Calculated properties

When WRe2S2Se2Te2 in P3m1 is calculated with mBEEF, the DOS within ~0.4 eV of E_F is 0.526 states/eV per atom.
We ran PBEsol on Mn6NiBi2 in P-62m (-3% biaxial strain in the (10-10) plane) and found that its DOS within ~0.2 eV of E_F is 0.631 states/eV per atom, its maximum site-projected spin moment is 3.298 μ_B, its strain energy is 8.848 meV per atom and its avg. in-plane stress (+ = tension) is -3.052 GPa.
We ran HSE06+D3 on Ga4SSe3 in P63mc (under an applied pressure of 6 GPa) and found that its calculated band gap E_g is 1.48 eV.
We ran r2SCAN-L on Ag2FeSc6 in Amm2 and found that its cell volume per atom is 20.9 Å³/atom.
We ran vdW-DF-cx on monoclinic Ge2In2O7 (biaxially strained by -3.6% in the (100) plane) and found that its cell volume per atom is 12.8 Å³/atom. Measurements on unstrained Ge2In2O7 (C2/m) find a volume of 12.54 Å³/atom (diffraction).
When Cs2NaNF6 in Fm-3m is calculated with SevenNet-0 (machine-learned potential), the cell volume per atom is 16.3 Å³/atom.
When Cl4GaHg in P-1 (under an applied pressure of 2 GPa) is calculated with HSE06+D3, the a is 6.246 Å, the b is 6.260 Å, the unit cell dimension c is 9.062 Å, the mass density is 4.531 g/cm³, the avg. NN distance r_NN is 2.230 Å and the distance from gallium to the closest atom in its first coordination shell is 2.149 Å.
We ran HSE06+D3 on Br6Ca2Pb in P-31m and found that its calculated minimum vertical band gap is 4.617 eV, its G_VRH is 6.40 GPa, its Young's modulus (Voigt–Reuss–Hill average) is 16.30 GPa, its single-crystal elastic constant C11 is 36.25 GPa, its single-crystal elastic constant C12 is 9.94 GPa and its single-crystal elastic constant C13 is 5.48 GPa.